With r2SCAN meta-GGA, we obtain for SnGeSi4 (P3m1) an atomic volume of 23 A^3/atom.
Calculations on Sb2S2Te (R-3m) ((0001) plane strained biaxially by +1.5%) with r2SCAN+D3(BJ) yield an energy relative to the unstrained structure of 3.476 meV/atom and an average in-plane stress (tensile positive) of 1.386 GPa.
Calculations on FrRb3Se2 (P-4m2) with r2SCAN meta-GGA yield an orientationally averaged electronic relative permittivity ε_r,∞ of 3.241 and a directionally averaged long-wavelength refractive index of 1.800.
With r2SCAN meta-GGA, we obtain for Sr4Sn2TeSe5 (C2/m) a calculated VBM–CBM gap of 1.6 eV.
With HSE06+D3(BJ), we obtain for LiH4WNS4 (I-4) an E_f of -0.6 eV per atom.
Calculations on Si2Se3O (C2) with DFT (PBEsol) yield an orientationally averaged electronic relative permittivity ε_r,∞ of 5.560, an average lattice thermal conductivity at room temperature of 4.814 W/m·K, a directionally averaged lattice thermal conductivity at room temperature without isotope scattering of 4.967 W/m·K and a directionally averaged long-wavelength refractive index of 2.358.
With DFT (PBEsol), we obtain for In4PBi2Sb (P-4m2) an E_f of 0.0 eV per atom.
With HSE06 hybrid DFT, we obtain for Sr2Mg2Zn3AgSi4 (Cm) (remark: doubtful: it includes the strain energy of another functional's geometry) a ΔE_mix vs. P-3m1 SrMgAg2Si2 and P-3m1 SrMgZn2Si2 of -1.196 meV/atom.
With r2SCAN meta-GGA, we obtain for Sn5CdS6 (C2/m) an atomic volume of 24 A^3/atom.
Calculations on CrB-type vanadium monoboride (+2.4% biaxial (100) strain at constant perpendicular cell length) with r2SCAN meta-GGA yield a mean nearest-neighbour distance of 2.038 Å, a min. B–1NN distance of 1.820 Å and a longest B bond length in the first coordination shell of 1.820 Å.
With r2SCAN meta-GGA, we obtain for Hf3Pb (Pm-3m) a near-Fermi-level density of states (DOS, window half-width ≈ 0.2 eV) of 0.829 states/eV per atom and a Fermi velocity averaged over the Fermi surface of 3.343 10⁵ m/s.
With PBEsol+D3(BJ), we obtain for Rb2SeCl4IBr (I4mm) a calculated VBM–CBM gap of 1.5 eV.
Calculations on InGa4PAs4 (R3m) (external pressure of 2 GPa) with HSE06 hybrid DFT yield a calculated direct band gap of 1.069 eV.
Calculations on alpha-Sr2VO4 ((100) plane strained biaxially by +2.4%) with MACE-MPA-0 (machine-learned potential) yield an atomic volume of 14 A^3/atom. In experiments on unstrained Sr2VO4 (I4/mmm), the volume is 13.22 Å³/atom (diffraction).
Calculations on LaCo2B2 (Fddd) with r2SCAN meta-GGA yield a ρ(300 K) of 36 μΩ-cm. When LaCo2B2 (I4/mmm) is measured, the resistivity is 70 μΩ cm (polycrystal, 300 K, DC four-probe).
With rVV10, we obtain for Al2Si2TeS (P2/m) a B_0 of 38 GPa.